We ran r2SCAN0 on zinc-blende CdTe and found that its formation energy from the elements is -0.68 eV per atom. In experiments on it, the formation enthalpy is -92.47 kJ/mol. When Tl2Cu2SnS4 (space group Ibam) is calculated with B3LYP, the formation energy from the elements is -0.43 eV per atom. When perovskite OsNaO3 is calculated with r2SCAN+D3, the formation energy from the elements is -1.47 eV per atom. When cubic RbBH4 (space group F-43m) is calculated with vdW-DF-cx, the formation energy from the elements is -0.39 eV per atom. Experiment gives RbBH4 (Fm-3m) a formation enthalpy of -246 kJ/mol, or -0.425 eV/atom (298 K). We ran HSE06 on HgYCsSe3 (space group No. 63) and found that its formation energy from the elements is -1.42 eV per atom. We ran LAK on perovskite BaZrS3 (space group Pnma) and found that its formation energy from the elements is -2.13 eV per atom. When Cr2Ca3Si3O12 garnet is calculated with LAK, the formation energy from the elements is -3.12 eV per atom. Measurements on it find a formation enthalpy of -6034.6 kJ/mol, or -3.1272 eV/atom (uvarovite, 298 K). When cubic TiCaO3 is calculated with PBE0, the formation energy from the elements is -3.24 eV per atom. When TiCaO3 (β) is measured, the formation enthalpy is -1660.6 kJ/mol (298 K). When PtLa (space group No. 63) is calculated with PET-OMat (a learned potential that was trained on PBE), at its own relaxed structure and not DFT's, the formation energy from the elements is -1.18 eV per atom. When it is measured, the formation enthalpy is -199 kJ/mol (298 K, high temperature calorimetry). We ran PET-OMATPES (a learned potential that was trained on r2SCAN), at its own relaxed structure and not DFT's on zinc-blende GaSb and found that its formation energy from the elements is -0.24 eV per atom. As measured, GaSb (F-43m) has a formation enthalpy of -41.9 kJ/mol. We ran PBEsol on Li6Rb5B11O22 (space group No. 5) and found that its formation energy from the elements is -2.39 eV per atom. When β-NaFeO2-type GaLiSe2 is calculated with HSE06+D3, the formation energy from the elements is -1.05 eV per atom. We ran PBEsol on calcite-type ZnCO3 and found that its formation energy from the elements is -1.49 eV per atom. In the lab, it shows a formation enthalpy of -194.2 kcal/mol (298 K). We ran r2SCAN0 on hauerite (MnS2) (space group No. 205) and found that its formation energy from the elements is -0.91 eV per atom. Measurements on it find a formation enthalpy of -210 kJ/mol, or -0.72 eV/atom (298 K, thermochemical tables). When antifluorite Li2Se (space group Fm-3m) is calculated with rev-vdW-DF2, the formation energy from the elements is -1.30 eV per atom. In experiments on Li2Se (Fm-3m), the formation enthalpy is -434.1 kJ/mol (298.15 K). We ran LDA on CrCs2O4 (space group No. 62) and found that its formation energy from the elements is -2.29 eV per atom. Experiment gives it a formation enthalpy of -341.45 kcal/mol (298.15 K, solution calorimetry). We ran PBEsol on MgSiO3 ilmenite and found that its formation energy from the elements is -2.82 eV per atom. Experimentally, MgSiO3 (R-3) has a formation enthalpy of -1490 kJ/mol (ilmenite, 298 K). We ran LDA on tetragonal Al3Zr and found that its formation energy from the elements is -0.51 eV per atom. Experimentally, it has a formation enthalpy of -206.4 kJ/mol (D023 tetragonal (tI16), 298 K, solution calorimetry in liquid Al). When Lu5Ge3 (space group P63/mcm) is calculated with LAK, the formation energy from the elements is -0.75 eV per atom. In the lab, Lu5Ge3 (P63/mcm) shows a formation enthalpy of -745 kJ/mol (give or take 0.023, at 298 K). We ran revTPSS on rock-salt NaF (space group No. 225) and found that its formation energy from the elements is -2.68 eV per atom. Experimentally, NaF (Fm-3m) has a formation enthalpy of -135.94 kcal/mol (298 K). We ran revPBE+D3 on tetragonal Be12Ti and found that its formation energy from the elements is -0.15 eV per atom. We ran r2SCAN on wurtzite InN (space group P63mc) and found that its formation energy from the elements is -0.10 eV per atom. In experiments on it, the formation enthalpy is -4.2 kcal/mol (298 K). When TlSe-type InTlSe2 is calculated with revPBE, the formation energy from the elements is -0.51 eV per atom. When fluorite EuF2 is calculated with r2SCAN, the formation energy from the elements is -4.09 eV per atom. In the lab, it shows a formation enthalpy of -1188 kJ/mol.